First-principles data

- Be2C [Fm-3m]: GW (G₀W₀@PBE) computed band gap 1.9 eV
- omeiite (OsAs2): GW (G₀W₀@PBE) computed band gap 1.0 eV [experimental value: optical gap 0.9 eV (at 300 K, by optical reflection, on a polycrystal)]
- NbHf2C2N [I4mm, tetragonal], at the lattice parameters of Hf2ZrC2N: GGA-PBEsol computed band gap 0.0 eV
- ReC2 [P6_3/mmc, hexagonal], at the lattice parameters of ReB2: r²SCAN computed band gap 0.0 eV
- A15 Mo3Ga [Pm-3n], on the lattice of Mo3Al: DFT-LDA computed band gap 0.0 eV [experimental value: unstrained Mo3Ga (Pm-3n): band gap 0 eV (a metal, no gap)]
- BiCdK [P4/nmm, tetragonal], at the lattice parameters of KCdSb: WC computed band gap 0.0 eV
- ScLiS2 [R-3m, rhombohedral], +1.5% uniaxial strain parallel to [1-100]: LAK computed band gap 2.1 eV
- dipotassium sulfide (K2S) [Fm-3m, cubic], P = 8 GPa: GGA-PBEsol computed band gap 2.9 eV
- zinc-blende AlP [F-43m]: GW (G₀W₀@PBEsol) computed band gap 2.2 eV [experimental value: band gap 2.5 eV (0 K)]
- GaScN2 [P3m1, trigonal]: RPBE computed band gap 2.1 eV
- Bi2Ni2ScY [P-4m2, tetragonal]: HSE computed band gap 0.3 eV
- GaAlN2 [R-3m], +1.6% uniaxial strain along [0001]: GGA-PBE computed band gap 2.0 eV
- rock-salt barium sulphide, under biaxial strain of +1.5% in the (111) plane, other dimensions fixed: GLLB-SC computed band gap 4.6 eV [experimental value: unstrained BaS (Fm-3m): band gap 3.81 eV (an indirect gap, at an unstated temperature)]
- Cd2ZnSe3 [I-4m2]: HSE06@PBE computed band gap 1.6 eV [experimental value: Cd2ZnSe3 (alloy, P63mc): band gap 1.99 eV (295 K, photoluminescence)]
- Ti2CuGa [P4/mmm]: vdW-DF computed band gap 0.0 eV
- NbTi3H8 [Pm-3m, cubic]: GGA-PBEsol computed band gap 0.0 eV